Simulation summary

DFT (PBEsol) gives LaPt4Zn in P-6m2 a volume of 18.1 A^3/atom. r2SCAN meta-GGA predicts that Pb5Se3Te2 in Immm, orthorhombic has a volume of 31.6 A^3/atom. r2SCAN+rVV10 gives MoTe2 in P-6m2, hexagonal a volume of 28.3 A^3/atom. In the lab, MoTe2 (P63/mmc) shows a volume of 24.96 Å³/atom (diffraction). PET-OMAD-S (machine-learned potential) predicts that Ga5Sn in Cmmm, orthorhombic has a volume of 19.3 A^3/atom. DFT (PBEsol) predicts that La2AuGe in Fm-3m, cubic has a volume of 25.6 A^3/atom. r2SCAN+rVV10 predicts that AlGaTe3 in Cmc21 has a volume of 29.3 A^3/atom. MS-B86bl predicts that AgInGeS4 in I-4, tetragonal has a volume of 25.7 A^3/atom. PET-OMAD-S (machine-learned potential) gives orthorhombic Cu2GeSe3 in Imm2, orthorhombic a volume of 21.1 A^3/atom. Experimentally, Cu2GeSe3 (Cc) has a volume of 21.48 Å³/atom (293 K, diffraction). BEEF-vdW predicts that Rb2TlKH4 in Cmmm, orthorhombic has a volume of 25.7 A^3/atom. HSE06 hybrid DFT gives MnHfF6 in R-3 a volume of 17.5 A^3/atom. DFT-LDA predicts that rhombohedral Al4C3 (-1.5% uniaxial strain parallel to [1-100]) has a volume of 11.2 A^3/atom. Experiment gives unstrained Al4C3 (R-3m) a volume of 11.42 Å³/atom (diffraction). MACE-MPA-0 (machine-learned potential) gives InGa2BN4 in Pm, monoclinic a volume of 11.0 A^3/atom.